{"compound": "monocalcium aluminate", "space_group": "C2221", "method": "r2SCAN", "computed energy gap [eV]": 4.45}
{"compound": "Fe3Co", "space_group": "P-6m2", "method": "r2SCAN", "computed energy gap [eV]": 0.00}
{"compound": "NaSrAs", "space_group": "P-62m", "method": "r2SCAN", "computed energy gap [eV]": 1.46}
{"compound": "Mg3Ni7As4", "space_group": "C2/m", "method": "r2SCAN", "computed energy gap [eV]": 0.00}
{"compound": "Yb2Fe3O7", "space_group": "P63/mmc", "method": "HSE06", "computed energy gap [eV]": 0.00}
{"compound": "Hf3GeO8", "space_group": "I-42m", "method": "r2SCANh", "computed energy gap [eV]": 6.13}
{"compound": "LiInO2", "space_group": "I41/amd", "method": "HSE06", "computed energy gap [eV]": 3.39, "experimental value": "optical gap = 4.0 eV (from a Tauc plot, at an unstated temperature, by diffuse reflectance, on a powder)"}
{"compound": "KLi2As", "space_group": "Pmmn", "method": "HSE06", "computed energy gap [eV]": 1.37}
{"compound": "SrRu3O9", "space_group": "C2/m", "method": "r2SCAN", "computed energy gap [eV]": 0.00}
{"compound": "CaPtO3", "space_group": "Cmcm", "method": "HSE06", "computed energy gap [eV]": 3.09}
{"compound": "K3Ag3Sb2", "space_group": "R-3m", "method": "HSE06", "computed energy gap [eV]": 1.66}
{"compound": "NiHf2N2", "space_group": "P-3m1", "method": "r2SCAN", "computed energy gap [eV]": 0.00}